DFT results

Q: What does r2SCAN give for Ho3N4OP in I4/mcm, #140?
A: The formation energy from the elements is -2.10 eV atom⁻¹.

Q: What does r²SCAN+U+rVV10 give for CuGa2O12Se4 in P21/c, #14?
A: The formation energy from the elements is -1.22 eV atom⁻¹.

Q: What does r2SCAN give for ζ-O5V2 in C2/m, #12?
A: The formation energy from the elements is -2.44 eV atom⁻¹.
In the lab, O5V2 (Pmmn) shows a formation enthalpy of -373 kcal/mol, or -2.31 eV/atom (298 K).

Task: estimate the r²SCAN+rVV10 result for As4S2Se in Pnma, #62.
Answer: formation energy from the elements -0.11 eV atom⁻¹

Q: What does r2SCAN give for gamma-Bi2O6W?
A: The formation energy from the elements is -1.84 eV atom⁻¹.
When Bi2O6W (Pca21) is measured, the formation enthalpy is -1441 kJ/mol, or -1.659 eV/atom (oxide-melt solution calorimetry).

Q: What does r2SCAN give for Co4Si4Ta3 in Immm, #71?
A: The formation energy from the elements is -0.55 eV atom⁻¹.

Q: What does r²SCAN+rVV10 give for BaS4W in I41/acd, #142?
A: The formation energy from the elements is -1.26 eV atom⁻¹.

Task: estimate the r²SCAN+rVV10 result for Cs2Ag2TiTe4 in P42/mcm.
Answer: formation energy from the elements -0.87 eV atom⁻¹